DFT results

Q: What does SevenNet-l3i5+D3(BJ) (machine-learned potential) give for CsIS3 in R3m (remark: doubtful: it relaxed to a cell whose proportions differ from the given one's by over 8%)?
A: The cell volume per atom is 31.2 Å³/atom.

Experimentally, Sb2GeTe4 (layered tetradymite-like, R-3m) has a formation enthalpy of -79.14 kJ/mol, or -0.1172 eV/atom (298 K, silver-saturated, extrapolated from 455-505 K, EMF of galvanic cells).
Task: estimate the MACE-MPA-0 (machine-learned potential) result for Sb2GeTe4 in C2/m, no. 12.
Answer: formation energy -0.10 eV/atom

Q: What does PBEsol give for Ga2Ag2LaSr in P-3m1, no. 164 (uniaxial strain ∥ [11-20]: +2.4%)?
A: The cell volume per atom is 24.1 Å³/atom.

In experiments on unstrained Ni3Ta (I4/mmm), the volume is 12.26 Å³/atom (diffraction).
Q: What does LDA give for tetragonal Ni3Ta (-3.6% isotropic strain within the (001) plane)?
A: The cell volume per atom is 11.1 Å³/atom.

Q: What does rev-vdW-DF2 give for HfZnO3 in R3c, no. 161 (remark: doubtful: it includes the strain energy of another functional's geometry)?
A: The formation energy is -2.84 eV/atom.

Task: estimate the HSE06 result for InYLiCa in F-43m, no. 216 (with the lattice vectors of CaLiScIn) (remark: without LO-TO splitting).
Answer: ω_max(Γ) 292 cm-1

Task: estimate the HISS result for Rh4Fe in I4/m, no. 87 (remark: not the ground state; doubtful).
Answer: cell volume per atom 14.0 Å³/atom

Q: What does HSE06 give for SrLaFe2O6 in Fm-3m?
A: The cell volume per atom is 11.6 Å³/atom.

Task: estimate the r2SCAN+rVV10 result for GaTaSc in P4/nmm, no. 129 (remark: doubtful: it includes the strain energy of another functional's geometry).
Answer: formation energy -0.45 eV/atom

Task: estimate the HSE06 result for LiH2PO3S in Cm, no. 8.
Answer: computed min. direct gap 5.878 eV

Q: What does CHGNet 0.3.0 (machine-learned potential) give for Lu2AsBi in R-3m, no. 166 (+1.2% isotropic strain within the (0001) plane)?
A: The E_strained − E_unstrained is 0.823 meV atom⁻¹ and the mean in-plane stress (negative in compression) is 0.365 GPa.

Experiment gives unstrained CrAuS2 (R3m) a volume of 18.78 Å³/atom (diffraction).
Q: What does PET-OMat-S (machine-learned potential) give for CrAuS2 in R-3m, no. 166 (-2% isotropic strain within the (10-10) plane)?
A: The cell volume per atom is 19.0 Å³/atom.

Q: What does OFR2 give for NbWS2Se2 in Cm, no. 8?
A: The computed band gap is 0.00 eV.

Task: estimate the CHGNet 0.3.0+D3(BJ) (machine-learned potential) result for GaAl3N4 in R3m (+2% biaxial strain in the (0001) plane).
Answer: cell volume per atom 10.9 Å³/atom

In experiments on PbTiO3 (tetragonal perovskite, P4mm), the highest zone-centre phonon is 626.8 cm⁻¹ (ceramic, 300 K, unpolarised Raman).
Q: What does PBEsol give for lead(II) titanate in Imma, no. 74 (remark: without LO-TO splitting)?
A: The ω_max(Γ) is 757 cm-1.

Q: What does r2SCAN+SOC give for YScZn2Ga2 in P-3m1?
A: The density of states N(E) averaged over approximately EF ± 0.2 eV is 0.455 states/eV per atom.

Task: estimate the TM result for Pb5S2Se3 in R3m, no. 160.
Answer: cell volume per atom 34.8 Å³/atom

Q: What does HSE06 give for Pb2SeTe in P4/nmm, no. 129 (+1.6% isotropic strain within the (001) plane)?
A: The frequency of the lowest Γ-point optical mode (negative values denote imaginary frequencies) is -56.84 cm-1.

Q: What does r2SCAN give for Cu4Ca2Te3Se in Cm, no. 8 (P = 1.5 GPa)?
A: The frequency of the lowest Γ-point optical mode (negative values denote imaginary frequencies) is 42.27 cm-1.

Task: estimate the LDA result for InPtAu2 in I4/mmm, no. 139.
Answer: density of states N(E) averaged over approximately EF ± 0.2 eV 0.363 states/eV per atom and Fermi velocity averaged over the Fermi surface 9.241 10⁵ m/s

Task: estimate the r2SCAN result for Zr2Cu in C2/m, no. 12 (P = 2.5 GPa).
Answer: density of states N(E) averaged over approximately EF ± 0.2 eV 0.919 states/eV per atom

Q: What does r2SCAN give for AuCu2Zn in I-4m2?
A: The lattice constant a is 3.777 Å, the c-axis lattice parameter is 7.585 Å, the theoretical density is 11.95 g cm⁻³ and the mean nearest-neighbour distance is 2.671 Å.

Task: estimate the PBEsol result for CaYPd4Zn2 in P-6m2.
Answer: formation energy -0.69 eV/atom

Task: estimate the r2SCAN result for ScMnAsO in P4/nmm (+0.5% biaxial strain in the (001) plane).
Answer: magnetization M 0.95 μB/atom

Q: What does PBEsol give for Al3PAs2 in I-4m2 (+1.6% biaxial strain in the (110) plane)?
A: The cell volume per atom is 22.4 Å³/atom.

Q: What does PBEsol give for LuMgNO in P4/mmm, no. 123?
A: The mh* (harmonic average over directions) is 0.234 mₑ, the modulus of rigidity (Hill average) is 130.3 GPa, the Hill-averaged Young's modulus is 310.1 GPa, the C11 is 325.1 GPa and the C12 is 65.33 GPa.

Task: estimate the r2SCAN result for Ca2YS3 in P-3m1 (+1.5% uniaxial strain along [0001]).
Answer: avg. transverse strain εT -0.395 %

Task: estimate the MACE-MPA-0 (machine-learned potential) result for Pb4GeSn3 in Amm2, no. 38.
Answer: compression modulus 30 GPa

Q: What does r2SCAN give for MgPd5Se in P4/mmm?
A: The theoretical density is 9.433 g cm⁻³, the mean nearest-neighbour distance is 2.609 Å, the lattice constant a is 3.988 Å, the c-axis lattice parameter is 7.032 Å and the mean distance between the selenium site and the 8 closest atoms is 2.537 Å.

Q: What does HSE06 give for Sr2LiNSe in P4/mmm, no. 123 (remark: doubtful: it includes the strain energy of another functional's geometry)?
A: The formation energy is -1.18 eV/atom.

Q: What does PET-OMAD-S (machine-learned potential) give for BiHgP in P3m1, no. 156?
A: The C44 is 16.72 GPa, the Poisson's ratio (Hill) is 0.316, the longitudinal wave speed cL in a polycrystal is 2.442 km/s, the vt (polycrystal) is 1.268 km/s and the Debye characteristic temperature from elastic data is 145.2 K.

Q: What does PBEsol+U give for BaPdO3 in P63mc?
A: The orientationally averaged electronic relative permittivity εr,∞ is 5.709 and the mean long-wavelength refractive index is 2.389.